Crystal & Space group & Functional & Remark & Magnetic moment [μB/atom] & lab value \\
\hline
Ti$_4$O$_7$ & P$\bar{1}$ & PBE & - & 0.08 & - \\
B2 HfRh & - & rev-vdW-DF2 & - & 0.00 & - \\
L21 Co$_2$TiAl & - & r2SCAN0 & in its own antiferromagnetic order & 0.00 & saturation moment per atom 0.177 μB (L2_1) \\
MnSiO3 & P21/c & AM05 & in its own antiferromagnetic order & 0.00 & - \\
spinel MnCr$_2$S$_4$ & - & r2SCAN+D4 & - & 0.86 & saturation moment per atom 0.1857 μB (powder, 4.2 K, magnetisation) \\
Ni2HfGa & Fm-3m & AM05 & - & 0.00 & - \\
Mn$_7$SiO$_{12}$ & I4$_1$/acd & rev-vdW-DF2 & in its own antiferromagnetic order & 0.00 & - \\
CrP4 & C2/c & optB86b-vdW & - & 0.00 & - \\
gillespite I (BaFeSi$_4$O$_{10}$) & - & r2SCAN+D4 & in its own antiferromagnetic order & 0.00 & - \\
C40 TaSi2 & P6422 & vdW-DF-cx & - & 0.00 & - \\
B19 TiPd & - & r2SCAN & in its own antiferromagnetic order & 0.00 & - \\
Fe2BP3O12 & P63/m & PBE & in its own antiferromagnetic order & 0.00 & - \\
hexagonal Mn3Ge & P63/mmc & revPBE+D3 & in its own antiferromagnetic order & 0.00 & Mn3Ge (D0_22, I4/mmm): saturation moment per atom 0.23 μB (298 K, composition Mn3.4Ge) \\
FeGe(OH)6 & P1 & PBE+D3 & D3 may have made this false & 0.29 & - \\
Cu3Au-type HfRh$_3$ & - & LAK & - & 0.00 & - \\
monazite CePO$_4$ & - & HSEsol & - & 0.17 & - \\
KV$_4$O$_{10}$ & Cmcm & HSE06+D3 & - & 0.01 & - \\
full-Heusler Ru$_2$MnSi & - & PBE+D3 & in its own antiferromagnetic order & 0.00 & - \\
MnGeP2 & I-42d & RPBE & in its own antiferromagnetic order & 0.00 & - \\
layered LiVO$_2$ & R$\bar{3}$m & optB88-vdW & in its own antiferromagnetic order & 0.00 & - \\
GdRh2Si2 & I4/mmm & r2SCAN & in its own antiferromagnetic order & 0.00 & - \\
Pd$_2$HfIn & Fm$\bar{3}$m & BLYP & - & 0.00 & - \\
fcc Pd & - & rev-vdW-DF2 & - & 0.14 & - \\
IrSi3 & P63mc & vdW-DF2 & - & 0.00 & - \\